Within HSE06 hybrid DFT, Y21Se12Cl2 [P-3] (far pair) (remark: doubtful: it includes the strain energy of another functional's geometry) is found to have an energy of the pair relative to the two isolated defects of 0.023 eV.
Sr4Al5Ga [Amm2] was studied in GGA-PBEsol, where its enthalpy of formation equals -0.23 eV/atom.
Within r2SCAN+SOC, a neutral Nb-on-Hf antisite (site 2 of 2) in Hf3ZrNb2N6 [P-6m2] (48-atom cell, from the pure elements) is found to have a formation energy of 1.29 eV.
EuFCl (100) [P4/nmm] (4.0 Å film) was studied in HSEsol, where its total magnetic moment per atom equals 2.33 μB per atom.
A neutral Ca vacancy in CaHe2ZrF6 [Fm-3m] (40-atom cell) was studied in r2SCAN meta-GGA, where its cell spin magnetic moment equals 2 μB.
The (10-11) surface of Ti4In3 [P63/m] (7.8 Å film) was studied in HSE06 hybrid DFT, where its DOS within ~0.2 eV of EF equals 0.699 states/eV per atom.
RuSnSe (100) [P21/c] (11.8 Å film) was studied in r2SCAN meta-GGA, where its VBM depth below vacuum equals 4.02 eV.
MnFe3Co3 [R3m] was studied in r2SCAN meta-GGA (remark: doubtful), where its enthalpy of formation equals 0.08 eV/atom.
Within r2SCAN meta-GGA, the V_Nb (q = 0) defect (site 2 of 2) in MgZrNb2O8 [P2] (48-atom cell, from the pure elements) is found to have a formation energy of 18.12 eV.
Within HSE03+SOC, an ultrathin sheet of TaTe2 [R3m] (3 layers) is found to have a calculated band gap of 0.00 eV. In the lab, bulk TaTe2 (C2/m) shows a band gap of 0 eV (metallic, no gap).
Sc2Ti2Ge2N (100) [I4/mmm] (8.0 Å film) was studied in DFT-LDA (remark: doubtful: it includes the strain energy of another functional's geometry), where its γ_surf equals 1.91 J/m^2.
Within GGA-PBEsol, the In_Hf (q = 0) defect (13-fold site) in Hf6PdIn2 [P-62m] (27-atom cell, from the pure elements) is found to have a formation energy of 0.29 eV.
Al6Te5Se3 [Pm] was studied in PET-OMat-S (machine-learned potential) (remark: doubtful: it includes the strain energy of another functional's geometry), where its enthalpy of formation equals -0.45 eV/atom.
Within r2SCAN meta-GGA, the (100) surface of BaCaPt [P4/nmm] (7.1 Å film) is found to have a workfunction of 2.57 eV.
Within GGA-PBEsol, Pt2AgB [R3m] is found to have an enthalpy of formation of -0.09 eV/atom.
Within GAM, LaIrGe2 (001) [Cmcm] (8.7 Å film) is found to have a DOS within ~0.2 eV of EF of 0.692 states/eV per atom.
The Ag_Au defect in Ba2Au [P-3m1] (1 in 9) was studied in r2SCAN meta-GGA, where its substitution energy equals 1.33 eV.
The (101) surface of TaV4Mo5 [P4/mmm] (9.0 Å film) was studied in DFT-LDA, where its DOS within ~0.2 eV of EF equals 0.948 states/eV per atom.
The O_i (q = 0) defect in Ba2CuWO6 [I4/mmm] (30-atom cell, from the pure elements) was studied in r2SCAN+D3(BJ) (remark: doubtful: it includes the strain energy of another functional's geometry), where its formation energy equals 2.06 eV.
Within TM, Ag3Pd2Sn [C2] is found to have a DOS within ~0.4 eV of EF of 0.360 states/eV per atom.
The (010) surface of Ca6Pd5Ag [Cmmm] (7.4 Å film) was studied in HSE06 hybrid DFT, where its calculated band gap equals 0.00 eV.
Nb2WCN2 [P-6m2] was studied in GGA-PBEsol, where its enthalpy of formation equals -0.75 eV/atom.
Y2LuSc3Pd6 [Immm] was studied in optB88-vdW, where its DOS within ~0.4 eV of EF equals 0.695 states/eV per atom.
The (100) surface of SrScHfPt2 [I-4m2] (9.1 Å film) was studied in mBEEF, where its workfunction equals 3.45 eV.